{"formula": "In3As2Sb", "sg": "I-4m2", "xc": "PBE0", "calculated band gap E_g [eV]": 0.75}
{"formula": "orthorhombic GeS", "sg": "Pnma", "xc": "r2SCAN", "calculated band gap E_g [eV]": 1.52, "experimental value": "band gap 1.65 eV"}
{"formula": "Ga2CS", "sg": "P3m1", "case": "under biaxial strain of +3% in the (0001) plane", "xc": "PBEsol", "calculated band gap E_g [eV]": 0.77}
{"formula": "HfTi3O8", "sg": "P2/m", "case": "under biaxial strain of -2.4% in the (001) plane", "xc": "PBE", "calculated band gap E_g [eV]": 2.10}
{"formula": "BN", "sg": "P-6m2", "case": "under biaxial strain of +1% in the (0001) plane", "xc": "PBE", "calculated band gap E_g [eV]": 4.27, "experimental value": "unstrained BN (P-6m2): optical gap 6.04 eV (deep-UV cryogenic micro-photoluminescence of the exciton)"}
{"formula": "melilite-type Sr2MgGe2O7", "case": "+0.5% [001] uniaxial strain", "xc": "PBE", "calculated band gap E_g [eV]": 3.73}
{"formula": "InGa2P3", "sg": "P3m1", "xc": "HSE06@PBE", "calculated band gap E_g [eV]": 1.83}
{"formula": "YNiGa3", "sg": "Cmmm", "xc": "PBEsol", "calculated band gap E_g [eV]": 0.00}
{"formula": "Mo2SeTe3", "sg": "P3m1", "case": "-1% [0001] uniaxial strain", "xc": "HSE06@PBE", "calculated band gap E_g [eV]": 0.96}
{"formula": "BaPbTi2O6", "sg": "Amm2", "xc": "HSE06", "calculated band gap E_g [eV]": 3.53}
{"formula": "CdBe3Se2Te2", "sg": "Pm", "xc": "PBEsol", "calculated band gap E_g [eV]": 1.59}
{"formula": "YGa5N6", "sg": "P-3m1", "xc": "GW (G₀W₀@PBE)", "calculated band gap E_g [eV]": 1.23}